[PBEsol] kotulskite (PdTe), biaxially strained by +0.5% in the (0001) plane: volume = 21 A^3/atom [experiment: unstrained PdTe (P63/mmc): volume = 21.17 Å³/atom (diffraction)]
[LDA] MgPb2SSe2 (Imm2, no. 44), under uniaxial strain of +1.5% in the [100] direction: volume = 24 A^3/atom
[r2SCAN+SOC] LaPtNiZn (R3m): volume = 20 A^3/atom
[PET-OMat-S (machine-learned potential)] Cl3Cs2FH2 (Fmm2, no. 42), under uniaxial strain of +2.4% in the [100] direction: volume = 30 A^3/atom